DFT results

WO3 [Pm-3m], +3% uniaxial strain along [111]
functional: PET-MAD-S 1.6 (machine-learned potential)
remark: without LO-TO splitting
maximum zone-center phonon frequency (no LO-TO splitting): 577 cm-1

rocksalt NaCl [No. 225], -3% uniaxial strain along [111]
functional: PBE+D3
remark: without LO-TO splitting
maximum zone-center phonon frequency (no LO-TO splitting): 157 cm-1
lab value: NaCl (Fm-3m): highest zone-centre phonon = 164 cm⁻¹ (film, far-infrared transmission)

PrBC [No. 107]
functional: PET-OMat-S (machine-learned potential)
remark: without LO-TO splitting
maximum zone-center phonon frequency (no LO-TO splitting): 1430 cm-1

Ge5C3 [No. 156]
functional: PET-OMat-S (machine-learned potential)
remark: without LO-TO splitting
maximum zone-center phonon frequency (no LO-TO splitting): 894 cm-1

ZnTiNiO4 [No. 74]
functional: PET-OMat-S (machine-learned potential)
remark: without LO-TO splitting
maximum zone-center phonon frequency (no LO-TO splitting): 670 cm-1

In2PSb [No. 115], on the lattice of In2PAs
functional: r²SCAN
remark: without LO-TO splitting
maximum zone-center phonon frequency (no LO-TO splitting): 330 cm-1

PtCu2Al [No. 10]
functional: EAM (force field)
remark: doubtful: it relaxed to a cell whose proportions differ from the given one's by over 8%; without LO-TO splitting
maximum zone-center phonon frequency (no LO-TO splitting): 320 cm-1

SiGe [P-3m1]
functional: PBE
remark: without LO-TO splitting
maximum zone-center phonon frequency (no LO-TO splitting): 467 cm-1
lab value: Si0.5Ge0.5 (diamond-type random alloy, Fd-3m): highest zone-centre phonon = 490 cm⁻¹ (film, 300 K, Raman scattering)

IrRhAl2 [P4/mmm], +2% biaxial strain in the (001) plane, other dimensions held
functional: PET-OMat-S (machine-learned potential)
remark: without LO-TO splitting
maximum zone-center phonon frequency (no LO-TO splitting): 379 cm-1

Ba2PSbO6 [No. 225]
functional: PBE+D3
remark: without LO-TO splitting
maximum zone-center phonon frequency (no LO-TO splitting): 656 cm-1

TiNbCAl [No. 160]
functional: PET-MAD-S 1.6 (machine-learned potential)
remark: without LO-TO splitting
maximum zone-center phonon frequency (no LO-TO splitting): 658 cm-1

Ga2PSb [P-4m2], +0.5% biaxial strain in the (001) plane
functional: PET-MAD-S 1.6 (machine-learned potential)
remark: without LO-TO splitting
maximum zone-center phonon frequency (no LO-TO splitting): 322 cm-1

Ga4P2AsSb [No. 8]
functional: PBEsol
remark: without LO-TO splitting
maximum zone-center phonon frequency (no LO-TO splitting): 348 cm-1

ScTaO4 [No. 88]
functional: MACE-MPA-0 (machine-learned potential)
remark: without LO-TO splitting
maximum zone-center phonon frequency (no LO-TO splitting): 780 cm-1

AlBN2 [Cm], -0.8% biaxial strain in the (100) plane
functional: PBEsol
remark: without LO-TO splitting
maximum zone-center phonon frequency (no LO-TO splitting): 1141 cm-1

WTaCo6 [No. 187]
functional: MACE-MPA-0 (machine-learned potential)
remark: without LO-TO splitting
maximum zone-center phonon frequency (no LO-TO splitting): 266 cm-1